Computed values

[DFT-r2SCAN] AsAuKRb (P2_1/m) (remark: without LO-TO splitting): highest zone-center phonon frequency = 207 cm-1
[PET-MAD-S 1.6+D3(BJ) (machine-learned potential)] O4ScV (Cmcm): volume = 12.9 Å³/atom; vs measured: O4ScV (I41/amd): volume = 11.79 Å³/atom (296 K, diffraction)
[DFT-HSE06] Al3Fe2 (P-3m1): net magnetic moment = 0.00 μB/atom
[GW (G₀W₀@HSE06)] InSbSe3 (Cmc2_1), uniaxial strain ∥ [100]: -3%: computed band gap = 1.02 eV; vs measured: unstrained InSbSe3 (α, orthorhombic): band gap = 1.1 eV
[DFT (LDA)] 1T-NbSe2, under 2 GPa: density of states within about 0.2 eV of the Fermi level = 0.530 states/eV per atom, mean Fermi velocity = 5.327 10⁵ m/s
[B1WC] Mg2Pb5Se2Te5 (R3m): computed smallest direct gap = 1.197 eV
[PET-OMAD-S (machine-learned potential)] Ag2MgSe4Sn (I-42m): lowest optical phonon at the zone centre (negative if imaginary) = 26.64 cm⁻¹, mean lattice thermal conductivity at 300 K = 0.696 W/(m K), lattice thermal conductivity across the c axis at 300 K = 0.732 W/(m K), lattice thermal conductivity along the c axis at 300 K = 0.624 W/(m K), mean lattice thermal conductivity at 300 K with a single isotope of each element = 0.699 W/(m K)
[PET-OMat-S (machine-learned potential)] Hf2OSi (P6_3/mmc), (0001) biaxial strain, ε = +1.5%: volume = 14.9 Å³/atom
[DFT-r2SCAN] ordered Hf2AlSi0.5Ge1.5 (Cm): volume = 17.4 Å³/atom
[DFT-r2SCAN] CrIr3Ni3V (P-6m2) (remark: doubtful: two programs disagree under PBEsol): largest spin moment on one atom = 2.436 μB
[DFT-PBEsol] AgHf2Pd3 (P4mm), uniaxial [001] strain of +1%, laterally clamped: density of states within about 0.2 eV of the Fermi level = 0.375 states/eV per atom, energy relative to the unstrained cell = 1.484 meV/atom, uniaxial stress, positive in tension = 2.650 GPa
[SOGGA] RhTi (Cmmm): volume = 14.3 Å³/atom; vs measured: RhTi (P4/mmm): volume = 14.60 Å³/atom (diffraction)
[DFT-PBEsol] ordered Al0.5In0.5Te0.5S2.5 (P1): formation energy = -0.45 eV/atom
[HSE06+D3(BJ)] PtS2Se2Ti (P3m1), uniaxial strain ∥ [1-100]: -1%: computed smallest direct gap = 0.493 eV, energy relative to the unstrained cell = 0.836 meV/atom, uniaxial stress, positive in tension = -1.397 GPa
[EAM (force field)] Cu3Ni (Cmmm): energy relative to the I4/mmm structure = -0.070 meV/atom
[r²SCAN+rVV10] Zr2MnCo6Sn3 (Immm): formation energy = -0.33 eV/atom
[MACE-MPA-0 (machine-learned potential)] MnFePtGa (F-43m): shear modulus (Hill average) = 54.78 GPa, Young's modulus (Hill average) = 148.0 GPa, elastic constant C11 = 191.3 GPa, elastic constant C12 = 152.4 GPa, elastic constant C44 = 106.2 GPa, Poisson's ratio (Hill average) = 0.351
[DFT-r2SCAN] NiPtSi (P4/nmm): lattice constant a = 3.554 Å, lattice constant c = 6.004 Å, density = 12.35 g/cm³, mean distance to the nearest neighbour = 2.321 Å
[SevenNet-l3i5 (machine-learned potential)] AgNi2AlO4 (I-42m), +2.4% biaxial strain in the (110) plane: energy relative to the unstrained cell = 4.473 meV/atom, mean in-plane stress, positive in tension = 2.490 GPa
[DFT-PBEsol] RbSbZn (P-6m2): computed band gap = 0.44 eV
[SevenNet-0 (machine-learned potential)] ordered In0.6Al0.4P0.8Sb0.2 (Imm2), uniaxial strain ∥ [100]: +1.6% (remark: without LO-TO splitting): highest zone-center phonon frequency = 368 cm-1
[r²SCAN+rVV10] Ge2Ti2VZr (P-4m2), (001) in-plane biaxial strain of -1.5%, no out-of-plane cell relaxation: density of states within about 0.2 eV of the Fermi level = 0.823 states/eV per atom
[DFT-HSE06] Li2CdSiSe4 (I-4), -1.6% uniaxial strain along [100] (remark: without LO-TO splitting): highest zone-center phonon frequency = 421 cm-1
[MACE-MPA-0 (machine-learned potential)] AlLa2Pb (Amm2): volume = 31.6 Å³/atom